Computed values

With r²SCAN+SOC, we obtain for lanthanum oxide (space group #164) (at the lattice parameters of Pu2O3) a calculated band gap of 4.13 eV. Measurements on unstrained La2O3 (P-3m1) find a band gap of 6.0 eV.

With M05-2X, we obtain for copper niobium sulfide (space group #121) a calculated smallest direct gap of 4.349 eV.

With r2SCAN, we obtain for Rh2CoAl3 (space group P4/mmm) a net moment of 0.08 μB per atom.

With MACE-MPA-0 (machine-learned potential), we obtain for PdPt2Co8Mn (space group #38) an energy of formation of -0.03 eV per atom.

Calculations on gamma′-trinickel aluminide (-1% (001) biaxial strain) with PBEsol yield a net moment of 0.17 μB per atom. Experiment gives unstrained Ni3Al (Pm-3m) a saturation moment per atom of 0.0563 μB (magnetization measurement).

Calculations on BaEuIrZn6 (space group P3m1) with HSE06 yield an energy of formation of -0.20 eV per atom.

With optB88-vdW, we obtain for VPbO3 (space group #11) (ferromagnetic (010) planes stacked antiferromagnetically) a largest spin moment on one atom of 0.901 μB.

With M11, we obtain for Ga3Al5As8 (space group #25) a calculated band gap of 5.73 eV.

With r2SCAN, we obtain for Cu2ScCaGe2 (space group #164) a lattice constant a of 4.215 Å, a lattice constant c of 7.113 Å, a density of 5.422 g/cm³ and a mean distance to the nearest neighbour of 2.620 Å.

Calculations on Mn3Ge (space group #221) with LDA yield a net moment of 1.18 μB per atom. As measured, Mn3Ge (D0_22, I4/mmm) has a saturation moment per atom of 0.23 μB (298 K, composition Mn3.4Ge).

Calculations on VCu8 (space group I4/mmm) (on the lattice of VRh8) with r2SCAN yield a net moment of 0.34 μB per atom.

With r2SCAN, we obtain for SrHSeBr (space group #186) a hole mass (harmonic mean over directions) of 1.375 m_e, a shear modulus (Hill average) of 4.26 GPa, a Young's modulus (Hill average) of 11.93 GPa, an elastic constant C11 of 25.69 GPa and an elastic constant C12 of 23.26 GPa.

Calculations on SiO2 (space group P6322) with PBEsol (remark: without LO-TO splitting) yield a top optical phonon of 1247 cm⁻¹. Measurements on SiO2 (rutile (stishovite), P42/mnm) find a highest zone-centre phonon of 967 cm⁻¹ (Raman scattering).

With TPSS, we obtain for Sn2Cu5Ni (space group #25) (remark: doubtful: it includes the strain energy of another functional's geometry) an energy of formation of -0.06 eV per atom.

With PBEsol+D3(BJ), we obtain for krypton (space group #229) a volume of 46.9 Å³ per atom.

Calculations on BiZnMgSbN4 (space group #7) (+2% (001) biaxial strain) with PET-OMat-S (machine-learned potential) yield a volume of 15.4 Å³ per atom.